DFT results

GaAlIn₂P₃As [Pmm2], 2 GPa by GGA-PBE → lattice constant a 4.050 Å, lattice constant b 8.078 Å, lattice constant c 5.746 Å, density 4.365 g/cm³, mean distance to the nearest neighbour 2.436 Å, shortest distance from In to its first shell of neighbours 2.531 Å
CrTiC₂ [R3̄m], (0001) biaxial strain, ε = +1.5% by GGA-PBEsol → lattice constant a 2.974 Å, lattice constant c 14.29 Å, density 5.637 g/cm³, mean distance to the nearest neighbour 2.072 Å, shortest distance from Ti to its first shell of neighbours 2.127 Å, longest distance from Ti to its first shell of neighbours 2.127 Å
Sr2PtTeO6 [C2/m] by GGA-PBEsol → lattice constant a 10.84 Å, lattice constant b 5.472 Å, lattice constant c 5.840 Å, density 6.199 g/cm³, mean distance to the nearest neighbour 2.059 Å, β of the conventional cell 113.3 °
La₂O₂Se [P3̄m1] by GGA-PBEsol → lattice constant a 4.050 Å, lattice constant c 7.097 Å, density 6.404 g/cm³, mean distance to the nearest neighbour 2.534 Å, shortest distance from O to its first shell of neighbours 2.392 Å, longest distance from O to its first shell of neighbours 2.420 Å [measured: a = 4.07, c = 7.124 Å (hexagonal La2O3 type)]
GaAl2As3 [Cmcm], at 4 GPa by GGA-PBE → lattice constant a 4.162 Å, lattice constant b 22.50 Å, lattice constant c 5.540 Å, density 4.462 g/cm³, mean distance to the nearest neighbour 2.447 Å, shortest distance from Ga to its first shell of neighbours 2.460 Å
Sn₃TiS₇Te [R3m], (0001) biaxial strain, ε = +0.75% by GGA-PBE → lattice constant a 7.742 Å, lattice constant c 17.41 Å, density 4.168 g/cm³, mean distance to the nearest neighbour 2.555 Å, shortest distance from Te to its first shell of neighbours 2.928 Å, longest distance from Te to its first shell of neighbours 2.928 Å
Cu2ZnSnSe4 [I-42m] by GGA-PBEsol → lattice constant a 5.666 Å, lattice constant c 11.32 Å, density 5.730 g/cm³, mean distance to the nearest neighbour 2.420 Å, shortest distance from Zn to its first shell of neighbours 2.461 Å, longest distance from Zn to its first shell of neighbours 2.461 Å [measured: a = 5.696, c = 11.385 Å, density = 5.67 g/cm³ (stannite, 298 K)]
CuLiO₂ [C2/m] by GGA-PBEsol → lattice constant a 5.734 Å, lattice constant b 2.706 Å, lattice constant c 5.505 Å, density 4.573 g/cm³, mean distance to the nearest neighbour 1.899 Å, β of the conventional cell 119.4 °